DFT-LDA gives Tl2NiBr5 (I4mm, No. 107) a net magnetic moment of 0.12 μB/atom. In the lab, unstrained Sb2Te3 (rhombohedral, R-3m) shows a highest zone-centre phonon of 165 cm⁻¹ (Raman spectroscopy). DFT-LDA predicts that rhombohedral antimony tritelluride (+1.2% shear strain between [11-20] and [0001]) (remark: without LO-TO splitting) has a highest zone-center phonon frequency of 168 cm-1.